DFT results

Crystal	Space group	System	Method	Remark	Result	lab value
CoPt	Pm-3m	-	GGA-PBE	-	formation energy per atom 0.10 eV per atom	CoPt (P4/mmm): formation enthalpy -25 kJ/mol (thermochemical compilation)
cinnabar-phase HgSe	P3_121	-	GGA-PBE	doubtful: it includes the strain energy of another functional's geometry	formation energy per atom -0.04 eV per atom	HgSe (F-43m): formation enthalpy -10.35 kcal/mol (298 K)
hexagonal CdS	-	-	GGA-PBE	-	unit-cell parameter a 4.203 Å; length of lattice vector c 6.840 Å; D_calc 4.584 g/cc; avg. NN distance r_NN 2.569 Å; shortest interatomic distance involving Cd 2.569 Å	a = 4.139, c = 6.719 Å (X-ray diffraction), density 4.824 g/cm³ (greenockite, calculated from cell, X-ray cell)
CuAsBr4	C2/m	-	MACE-MPA-0+D3(BJ) (machine-learned potential)	-	volume per atom 26.5 Å³ per atom	-
Mg2CdZnO4	Pm	+0.8% biaxial strain in the (001) plane	WC	-	calculated energy band gap 1.15 eV	-
Ir11Ni	P-6m2	+2.4% uniaxial strain along [1-100], other dimensions held	LDA	-	calculated energy band gap 0.00 eV	-
Ba4V2O9	P6_3/m	-	PBE+U	-	formation energy per atom -2.93 eV per atom	-
GeSb2Se2Te2	R3m	-	rev-vdW-DF2	-	unit-cell parameter a 4.160 Å; length of lattice vector c 39.95 Å; D_calc 6.069 g/cc; avg. NN distance r_NN 2.878 Å; minimum first-shell distance around Te 2.816 Å; distance from Te to its farthest first-shell neighbor 3.185 Å	-
Ir2PtNiGe4	Pm	-	GGA-PBEsol	-	D_calc 12.72 g/cc; avg. NN distance r_NN 2.441 Å; unit-cell parameter a 5.417 Å; unit-cell edge length b 3.637 Å; length of lattice vector c 6.152 Å; angle between the a and c axes of the conventional cell 90.24 degrees	-
HfZrTiN3	P3m1	-	GGA-PBEsol	-	unit-cell parameter a 3.138 Å; length of lattice vector c 7.632 Å; D_calc 9.176 g/cc; avg. NN distance r_NN 2.190 Å	-
tetra-auricupride (AuCu)	-	-0.5% biaxial strain in the (001) plane	PBE+SOC	doubtful	mean Fermi velocity ⟨v_F⟩ 9.422 10⁵ m/s	-
Ta2Nb5VN8	P3m1	at 3 GPa	r²SCAN	-	volume per atom 12.6 Å³ per atom	-
cubic BaZrO3	-	-2.4% uniaxial strain along [110], other dimensions held	vdW-DF-cx	doubtful	harmonic average of the effective mass of holes over crystal directions 1.164 m0	-
NbMo3Te8	P-6m2	-	rev-vdW-DF2	-	volume per atom 25.6 Å³ per atom	-
La2PdNiGa4	Amm2	-	revPBE	-	volume per atom 21.5 Å³ per atom	-
Mo2Ir	Fm-3m	at 3 GPa	LDA	-	calculated energy band gap 0.00 eV	-
Ag3Cu3SnSb	Pmm2	+1% biaxial strain in the (001) plane	GGA-PBEsol	-	D(E) averaged from about 0.2 eV below to about 0.2 eV above E_F 0.225 states/eV per atom; energy difference ΔE with respect to the unstrained lattice 1.309 meV/atom; mean in-plane stress (negative in compression) 1.255 GPa	-
Sc2GeHfO7	Cm	-	GGA-PBE	-	harmonic average of the effective mass of holes over crystal directions 3.307 m0	-
Mg3Zn2S5	Immm	-	GGA-PBE	doubtful	electron band mass 0.34 m0	-
C15 CaPd2	Fd-3m	-	PET-OMat-S (machine-learned potential)	-	shear modulus (VRH average) 35.73 GPa; isotropic Young's modulus in the Voigt–Reuss–Hill (VRH) scheme 94.70 GPa; elastic stiffness coefficient c11 123.1 GPa; elastic stiffness coefficient c12 73.87 GPa; elastic stiffness coefficient c44 45.85 GPa; ν (Hill average) 0.325	-
RuCo	R-3m	-	GGA-PBEsol	-	D(E) averaged from about 0.2 eV below to about 0.2 eV above E_F 1.329 states/eV per atom; mean Fermi velocity ⟨v_F⟩ 3.526 10⁵ m/s; spin polarization ratio near the Fermi energy -16.58 %; maximum spin magnetic moment on a single atom 1.446 Bohr magnetons; ħω_p (directional average) 7.310 eV; ω_p (basal plane) 7.709 eV	-
SrMgHfTiO6	F-43m	at 2 GPa	GGA-PBEsol	-	unit-cell parameter a 7.879 Å; D_calc 5.898 g/cc; avg. NN distance r_NN 2.102 Å; minimum first-shell distance around O 1.919 Å; distance from O to its farthest first-shell neighbor 2.021 Å; relative volume variation -1.064 %	-
LaBiGa2O6	P-3m1	-	SevenNet-0 (machine-learned potential)	-	formation energy per atom -2.06 eV per atom	-
LiAu2	P-3m1	-	PET-OMAD-S (machine-learned potential)	-	volume per atom 15.7 Å³ per atom	-
TiSi	Cmmm	-2.4% biaxial strain in the (100) plane	GGA-PBEsol	-	distance from Si to its farthest first-shell neighbor 2.745 Å; strain component in the direction normal to (100) 3.201 %	-
GeBi3SbS7	P3m1	-	PBE0@PBE	-	calculated energy band gap 1.53 eV	-
PbSnO2	-	sheet, +3.2% biaxial strain in its plane	WC	-	electron band mass 0.50 m0	-
TaVO5	I4mm	at 5 GPa	GGA-PBEsol	-	volume per atom 16.4 Å³ per atom	TaVO5 (Pnma) at ambient pressure: volume 16.19 Å³/atom (diffraction)
Lu3MnFe2Sn6	Cmmm	-	GGA-PBE	-	total magnetic moment per atom 0.55 μB/atom	-
Na2Mg5Sn3	I4/mmm	-	PET-OMAD-S (machine-learned potential)	-	formation energy per atom -0.20 eV per atom	-
AgAlO2	P4/mmm	-	PBE+D3(BJ)	-	volume per atom 12.2 Å³ per atom	AgAlO2 (P63/mmc): volume 11.09 Å³/atom (diffraction)
WCrO6	-	sheet, on the lattice of WMoO6	r2SCAN+rVV10	doubtful	calculated direct gap E_g,dir 1.397 eV	-